| formula | symmetry | case | experimental value | method | remark | result |
|---|---|---|---|---|---|---|
| orthorhombic GeSi₂C₂Sn | Imm2 | - | - | DFT (PBE) | - | lattice constant a 3.212 Å; lattice constant b 3.592 Å; lattice constant c 16.04 Å; density 4.874 g/cm³; mean distance to the nearest neighbour 2.032 Å |
| orthorhombic KFeVO₄ | Cmcm | - | - | PBE+U | - | lattice constant a 5.831 Å; lattice constant b 9.316 Å; lattice constant c 7.423 Å |
| trigonal Na₃TaNb₂O₉ | P-3m1 | - | - | DFT (PBE) | - | lattice constant a 5.618 Å; lattice constant c 6.881 Å; density 5.118 g/cm³; mean distance to the nearest neighbour 2.148 Å; shortest distance from O to its first shell of neighbours 1.983 Å; longest distance from O to its first shell of neighbours 1.991 Å |
| cubic Cr₂Al₃Si | Fd-3m | - | - | DFT (PBE) | - | lattice constant a 11.11 Å |
| ZnSiO3 | Ibam | +1% biaxial strain in the (100) plane | unstrained ZnSiO3 (ilmenite, R-3): density 5.253 g/cm³ (X-ray density, powder X-ray diffraction) | DFT (PBEsol) | - | lattice constant a 9.215 Å; lattice constant b 11.03 Å; lattice constant c 5.551 Å; density 3.332 g/cm³; mean distance to the nearest neighbour 1.695 Å; shortest distance from Si to its first shell of neighbours 1.630 Å |
| WMo2N3 | P-3m1 | -0.8% biaxial strain in the (0001) plane | - | DFT (PBEsol) | - | lattice constant a 2.810 Å; lattice constant c 17.12 Å; density 11.85 g/cm³; mean distance to the nearest neighbour 2.155 Å; shortest distance from Mo to its first shell of neighbours 2.149 Å; longest distance from Mo to its first shell of neighbours 2.174 Å |
| monoclinic NiP₂ | C2/c | - | a = 6.374, b = 5.616, c = 5.629 Å (single crystal, 100 K, single-crystal X-ray diffraction, on the paper's own axes), density 4.576 g/cm³ (x-ray) | DFT (PBEsol) | - | lattice constant a 6.321 Å; lattice constant b 5.566 Å; lattice constant c 5.578 Å; density 4.700 g/cm³; mean distance to the nearest neighbour 2.179 Å; β of the conventional cell 119.7 ° |
| PrNi2B2C | I4/mmm | -1.2% biaxial strain in the (110) plane | unstrained PrNi2B2C (I4/mmm): a = 3.712 Å (298 K) | DFT (PBEsol) | - | lattice constant a 3.591 Å; lattice constant c 9.946 Å; density 7.560 g/cm³; mean distance to the nearest neighbour 1.848 Å; shortest distance from B to its first shell of neighbours 1.490 Å; longest distance from B to its first shell of neighbours 1.490 Å |
| tetragonal KNa₂Ni₂F₇ | I4/mmm | - | - | PBE+U | - | lattice constant a 4.020 Å; lattice constant c 19.86 Å |
| HfZrTiSiO8 | I-4m2 | - | - | DFT (PBE) | - | lattice constant a 6.744 Å; lattice constant c 6.214 Å; density 5.566 g/cm³; mean distance to the nearest neighbour 1.794 Å; shortest distance from Si to its first shell of neighbours 1.650 Å; longest distance from Si to its first shell of neighbours 1.650 Å |
| orthorhombic PdNiSi₂ | Pmc2₁ | biaxially strained by +3% in the (100) plane | - | DFT (PBEsol) | - | lattice constant a 3.196 Å; lattice constant b 6.022 Å; lattice constant c 5.510 Å; density 6.930 g/cm³; mean distance to the nearest neighbour 2.341 Å; shortest distance from Ni to its first shell of neighbours 2.310 Å |
| TiO2 | Pnma | - | - | DFT (PBEsol) | doubtful | lattice constant a 5.935 Å |
| rhombohedral Na₂TaNbO₆ | R3 | +0.5% uniaxial deformation along [0001] | - | DFT (PBE) | - | lattice constant a 5.538 Å; lattice constant c 13.89 Å; density 5.614 g/cm³; mean distance to the nearest neighbour 2.025 Å; shortest distance from O to its first shell of neighbours 1.915 Å; longest distance from O to its first shell of neighbours 2.098 Å |
| tetragonal CuO | P4₂/mmc | +1% uniaxial deformation along [110] | unstrained CuO (tenorite, C2/c): density 6450 kg/m³ | DFT (PBE) | - | lattice constant a 2.951 Å; lattice constant c 5.148 Å; density 5.893 g/cm³; mean distance to the nearest neighbour 1.958 Å; shortest distance from O to its first shell of neighbours 1.958 Å; longest distance from O to its first shell of neighbours 1.958 Å |
| tetragonal Ba₂GdRu₄Ge₁₆ | I4/mmm | - | - | PBE+U | - | lattice constant a 6.547 Å; lattice constant c 22.57 Å |
| monoclinic TaVO₅ | P2/m | biaxially strained by +1% in the (001) plane | - | DFT (PBEsol) | - | lattice constant a 5.477 Å; lattice constant b 3.458 Å; lattice constant c 11.75 Å; density 4.657 g/cm³; mean distance to the nearest neighbour 1.786 Å; shortest distance from O to its first shell of neighbours 1.659 Å |
| CdSn2ZnO4 | Pmm2 | at 6 GPa | - | r²SCAN+D3(BJ) | - | lattice constant a 5.364 Å; lattice constant b 5.429 Å; lattice constant c 3.985 Å; density 6.856 g/cm³; mean distance to the nearest neighbour 2.060 Å; shortest distance from Sn to its first shell of neighbours 2.150 Å |
| InGa3N2As2 | Pm | - | - | DFT (PBEsol) | - | lattice constant a 6.070 Å; lattice constant b 3.580 Å; lattice constant c 6.406 Å; density 5.989 g/cm³; mean distance to the nearest neighbour 2.128 Å; β of the conventional cell 91.46 ° |
| tetragonal GeSe₂ | I-42d | +3% uniaxial deformation along [001] | unstrained GeSe2 (I-42d): a = 5.731, c = 9.691 Å (powder X-ray diffraction); unstrained GeSe2 (amorphous): density 4.16 g/cm³ (293 K) | DFT (PBE) | - | lattice constant a 5.943 Å; lattice constant c 9.941 Å; density 4.362 g/cm³; mean distance to the nearest neighbour 2.404 Å; shortest distance from Se to its first shell of neighbours 2.404 Å; longest distance from Se to its first shell of neighbours 2.404 Å |
| orthorhombic CoNiPAs | Pmm2 | under 4 GPa | - | DFT (r2SCAN) | - | lattice constant a 3.452 Å; lattice constant b 4.915 Å; lattice constant c 5.945 Å; density 7.360 g/cm³; mean distance to the nearest neighbour 2.308 Å; shortest distance from Co to its first shell of neighbours 2.273 Å |
| orthorhombic Fe₃CoPt₄Ni₄ | Pmm2 | -1% uniaxial deformation along [100] | - | DFT (PBE) | - | lattice constant a 3.688 Å; lattice constant b 3.776 Å; lattice constant c 11.11 Å; density 13.32 g/cm³; mean distance to the nearest neighbour 2.564 Å; shortest distance from Fe to its first shell of neighbours 2.490 Å |
| rhombohedral TiVSi | R3m | under 12 GPa | - | DFT (PBEsol) | - | lattice constant a 6.707 Å; lattice constant c 13.11 Å; density 4.952 g/cm³; mean distance to the nearest neighbour 2.366 Å; shortest distance from Ti to its first shell of neighbours 2.374 Å; longest distance from Ti to its first shell of neighbours 2.736 Å |
| hexagonal SmFe₅In | P6₃/mmc | - | - | DFT (PBE) | - | lattice constant a 5.007 Å; lattice constant c 20.08 Å |
| Hf₂Ti₂S₄TeSe₃ | - | sheet, uniaxial strain εxx = -1.5%, x ∥ shortest lattice vector | - | DFT (r2SCAN) | - | lattice constant a 7.154 Å; lattice constant b 12.60 Å; mean distance to the nearest neighbour 2.509 Å; height between the outermost atoms 3.419 Å; shortest distance from Ti to its first shell of neighbours 2.423 Å; longest distance from Ti to its first shell of neighbours 2.827 Å |
| tetragonal GaAl₃S₄ | I-42m | - | - | DFT (PBEsol) | - | lattice constant a 7.360 Å; lattice constant c 5.802 Å; density 2.947 g/cm³; mean distance to the nearest neighbour 2.428 Å; shortest distance from S to its first shell of neighbours 2.267 Å; longest distance from S to its first shell of neighbours 2.291 Å |
| Ca2Mn3Ge2 | Pmma | - | - | DFT (PBE) | - | lattice constant a 8.972 Å; lattice constant b 4.175 Å; lattice constant c 7.636 Å |
| Ga₂SeS | - | sheet | - | DFT (PBE) | - | lattice constant a 3.727 Å; mean distance to the nearest neighbour 2.429 Å; height between the outermost atoms 4.723 Å |
| delta2-MoN | - | biaxially strained by -1% in the (0001) plane | unstrained MoN (hexagonal): density 9.18 g/cm³ (theoretical density) | DFT (PBEsol) | - | lattice constant a 2.801 Å; lattice constant c 5.683 Å; density 9.457 g/cm³; mean distance to the nearest neighbour 2.153 Å; shortest distance from N to its first shell of neighbours 2.153 Å; longest distance from N to its first shell of neighbours 2.153 Å |
| trigonal B₂NP | P3m1 | - | - | DFT (PBE) | - | lattice constant a 2.897 Å; lattice constant c 4.871 Å; density 3.124 g/cm³; mean distance to the nearest neighbour 1.700 Å |
| hexagonal Hf₃Al₃C₅ | P6₃/mmc | biaxially strained by +1% in the (0001) plane | - | DFT (PBE) | - | lattice constant a 3.362 Å; lattice constant c 27.35 Å; density 8.395 g/cm³; mean distance to the nearest neighbour 2.144 Å; shortest distance from Hf to its first shell of neighbours 2.293 Å; longest distance from Hf to its first shell of neighbours 2.479 Å |
| LiNbO2 | P63/mmc | at 3 GPa | LiNbO2 (P63/mmc) at ambient pressure: a = 2.921, c = 10.459 Å (diffraction) | DFT (r2SCAN) | - | lattice constant a 2.891 Å; lattice constant c 10.34 Å; density 5.854 g/cm³; mean distance to the nearest neighbour 2.101 Å; shortest distance from Li to its first shell of neighbours 2.092 Å; longest distance from Li to its first shell of neighbours 2.092 Å |
| TaW4GeSi9 | I4mm | - | - | DFT (PBE) | - | lattice constant a 3.250 Å; lattice constant c 39.93 Å; density 9.780 g/cm³; mean distance to the nearest neighbour 2.628 Å |